First-principles data

Sc3Ru2Au (Cmmm) by r2SCAN → ρ(300 K) 6 μΩ-cm
Ca4Au4BiSb3 (P-43m, #215) by r2SCAN → crystal density 8.037 g cm⁻³, mean nearest-neighbor separation 2.929 angstrom, lattice constant a 6.801 angstrom, mean distance between the calcium site and the 4 closest atoms 2.945 angstrom
La4NiPt3Si4 (C2, #5), at 1 GPa by PBEsol (remark: without LO-TO splitting) → maximum zone-center phonon frequency (no LO-TO splitting) 348 cm⁻¹
silicon carbide (P-6m2, #187), at 4 GPa by BEEF-vdW → V/N 13 A^3/atom; vs experiment: SiC (R3m) at ambient pressure: volume = 10.33 Å³/atom (diffraction)
CdGe2As2 (R-3m) by r²SCAN+rVV10 → lowest zone-centre optic mode frequency (negative when imaginary) 69.78 cm⁻¹
Fe2Ni2Al (R-3m) by optB86b-vdW → V/N 11 A^3/atom
GaAl4AsSb4 (R3m) by vdW-DF3-opt1 (remark: doubtful: it includes the strain energy of another functional's geometry) → formation energy per atom -0.2 eV per atom
Mg3Zn3GeO8 (C2/m, #12) by r²SCAN+D3(BJ)-ATM → electron effective mass 0.30 m_0
AlSc2In3N6 (P3m1, #156) by LDA → calculated E_g (direct) 1.649 eV
Ni2Zn2Ge (P-3m1) by HSE06 (remark: doubtful: the average over energy may be far from the value at the Fermi level itself, and can even change the other way) → electronic density of states near the Fermi level (within about 0.2 eV) 0.341 states/eV per atom
KRbCdSnCl6 (R3, #146) by LDA → calculated band-gap energy 2.0 eV
Hf3SSe2Te3 (P3m1, #156), -4.5% equibiaxial strain in (0001), other strain components zero by r2SCAN → electronic density of states near the Fermi level (within about 0.2 eV) 0.221 states/eV per atom
LiSrSb (P4/nmm, #129) by PBEsol (remark: without LO-TO splitting) → maximum zone-center phonon frequency (no LO-TO splitting) 360 cm⁻¹
Nb2W3C2N3 (P3m1) by PBEsol → elastic stiffness constant C33 816.6 GPa, elastic stiffness constant C44 225.2 GPa, ν (Hill average) 0.233, longitudinal sound velocity v_l (polycrystalline) 7.357 km/s, transverse wave speed c_T in a polycrystalline solid 4.341 km/s, Θ_D (elastic) 655.4 K
EuMg2Au (Cmcm, #63) by PBEsol+U → net magnetization 1.8 Bohr magnetons per atom
CsCl3 (R-3m, #166), using the CsBr3 cell parameters by r2SCAN → lowest zone-centre optic mode frequency (negative when imaginary) 11.59 cm⁻¹, mean high-frequency relative permittivity 2.740, directionally averaged long-wavelength refractive index 1.655, birefringence Δn (n_e − n_o) 0.509
Cs2Ag2ThS4 (C2/m) by r2SCAN (remark: doubtful) → hole eff. mass (directional harmonic avg.) 1.036 m_0
ScSbSe (P4/nmm, #129) by rev-vdW-DF2 → electronic density of states near the Fermi level (within about 0.4 eV) 0.461 states/eV per atom
CuAl3 (Pm-3n, #223) by SevenNet-0 (machine-learned potential) → formation energy per atom 0.0 eV per atom
Al3AsSb2 (P3m1, #156), (0001) biaxial strain, ε = -2.4% by PBEsol (remark: without LO-TO splitting) → maximum zone-center phonon frequency (no LO-TO splitting) 364 cm⁻¹
Sr2NiCu (R3m, #160) by PBEsol → ρ(300 K) 12 μΩ-cm
L12 TiPt3 (Pm-3m, #221) by WC+SOC → avg. Fermi velocity v_F 2.260 10⁵ m/s
ordered HgSe0.5Te0.5 (I-42d, #122) by vdW-DF-cx → calculated band-gap energy 0.0 eV
TiNbSi3C5 (P3m1, #156) by SevenNet-0 (machine-learned potential) → formation energy per atom -0.2 eV per atom